Calculated properties

A Cu-for-Ag substitution (Cu_Ag) in Zr2AgIn [P4/mmm] (1 in every 8 substituted) was studied in HSE06 hybrid DFT, where its mean density of states in a window of roughly ±0.4 eV centred on EF equals 0.650 states/eV per atom.

AlSiP3 [Pnma] was studied in r2SCAN meta-GGA, where its unit-cell parameter a equals 5.881 Å, its lattice parameter b equals 9.883 Å and its c-axis lattice parameter equals 6.103 Å. Experiment gives it a = 5.861, b = 9.872, c = 6.088 Å (diffraction, on the paper's own axes).

Within GGA-PBEsol, an Os-for-Ir substitution (Os_Ir) in CaIrO4 [P2_1/c] (1 in every 4 substituted) (remark: doubtful: two programs disagree under PBEsol) is found to have a substitution energy E_sub of -1.75 eV.

Within GGA-PBEsol, a Pb-for-Si substitution (Pb_Si) in orthorhombic platinum silicide (with 6.25% lead) is found to have a mean density of states in a window of roughly ±0.4 eV centred on EF of 0.261 states/eV per atom.

Within PET-OMat-S (machine-learned potential), Ti4Co16Cu3Ni [P-43m] is found to have a mean atomic volume of 12.0 Å³ per atom.

Si2As2O [Cmc21] was studied in r2SCAN meta-GGA, where its average electron effective mass equals 0.42 m_e.

Within GGA-PBEsol, MoPt5 [Cmmm] is found to have a theoretical energy band gap of 0.00 eV.

the (10-11) Ir2PdSn4 surface [R-3m] (film thickness 3.6 Å) was studied in r2SCAN+D3(BJ)-ATM, where its mean density of states in a window of roughly ±0.2 eV centred on EF equals 0.760 states/eV per atom.

Within TM, Zr3CoRuSn3 [P-62c] is found to have a mean density of states in a window of roughly ±0.4 eV centred on EF of 0.583 states/eV per atom.

MgSc2Pd3 [P4/mmm] was studied in MVS, where its mean density of states in a window of roughly ±0.2 eV centred on EF equals 0.519 states/eV per atom.

Within HSE06 hybrid DFT, the (110) CaPtAl4 surface [Cmcm] (film thickness 4.0 Å) (remark: doubtful) is found to have a mean density of states in a window of roughly ±0.2 eV centred on EF of 0.399 states/eV per atom.

Within DFT-LDA, a Si-for-Al substitution (Si_Al) in RhCuAl2 [Fm-3m] (1 in every 16 substituted) is found to have a mean density of states in a window of roughly ±0.4 eV centred on EF of 0.361 states/eV per atom.

Within GGA-PBEsol, cubic SrTiO3 [Pm-3m] is found to have a polycrystalline shear modulus in the Voigt-Reuss-Hill approximation of 117.7 GPa, a Hill Young's modulus EH of 291.7 GPa, a C11 of 350.6 GPa, a C12 of 103.8 GPa, a C44 of 114.1 GPa and a νH of 0.239. Experiment gives it a shear modulus of 116.78 GPa (perovskite, 298 K, Hill average of single-crystal elastic constants, ultrasonic pulse), a Young's modulus of 285 GPa, a C11 of 318 GPa (single crystal), a C12 of 102.5 GPa (cubic, single crystal), a C44 of 123.6 GPa (single crystal, 293 K, ultrasonic) and a Poisson's ratio of 0.236.

Sn2Ge4SeTe5 [P3m1] was studied in GGA-PBEsol, where its unit-cell parameter a equals 4.203 Å and its c-axis lattice parameter equals 21.11 Å.

Within HSEsol, the (001) surface of MnNi2 [I41/amd] (10.8 Å film) is found to have a mean density of states in a window of roughly ±0.2 eV centred on EF of 0.205 states/eV per atom, a spin polarization near EF of 9.11 % and a largest atomic spin magnetic moment of 4.113 μB.

A substitutional Pb impurity (Pb_Ag) in hcp silver [P6_3/mmc] (1 in every 36 substituted) was studied in HSE06 hybrid DFT, where its mean density of states in a window of roughly ±0.4 eV centred on EF equals 0.222 states/eV per atom.

FeCu4Se3S [Cm] was studied in PBEsol+DMFT (remark: doubtful: differences from other cells or methods may come from unequal k-meshes, smearings or other settings), where its largest screened d-shell local moment in the paramagnetic phase equals 2.804 μB and its instantaneous d-shell moment (maximum over sites) equals 2.971 μB.

Pd2NiTe6 [P-31m] was studied in AM05, where its mean density of states in a window of roughly ±0.4 eV centred on EF equals 0.492 states/eV per atom.

Within HSE12s, a Cd-for-Zr substitution (Cd_Zr) in zirconium disilicide [C2/c] (1 in every 10 substituted) is found to have a mean density of states in a window of roughly ±0.4 eV centred on EF of 0.185 states/eV per atom.

The neutral Ni vacancy (V_Ni) (next to 6 Al, 2 Cu and 4 Ni) in Ni3CuAl2 [Cmmm] (36-atom simulation cell, with respect to the elemental phases) was studied in r2SCAN+rVV10 (remark: doubtful: it includes the strain energy of another functional's geometry), where its ΔEf equals 1.58 eV.

A sheet of InGaSTe [P-3m1] (2 layers) was studied in rVV10, where its electron affinity (EA) equals 4.80 eV.

Within GGA-PBEsol, Li4Sr4AsP3 [Pm] is found to have a bulk modulus B of 45 GPa.

TaVCdBr6 [Cm] was studied in DFT-LDA (remark: doubtful: it includes the strain energy of another functional's geometry), where its ΔHf equals -1.17 eV/atom.

Within HSE06 hybrid DFT, a Ge-for-S substitution (Ge_S) in platinum(II) sulfide [P4_2/mmc] (1 in every 16 substituted) is found to have a theoretical widest band gap in the vicinity of the Fermi level of 0.582 eV, a theoretical occupied-unoccupied gap of 0.477 eV, a total spin magnetic moment of the cell of 2 μB and a largest atomic spin magnetic moment of 0.267 μB. As measured, undoped PtS (P42/mmc) has an optical gap of 0.8 eV (300 K, direct).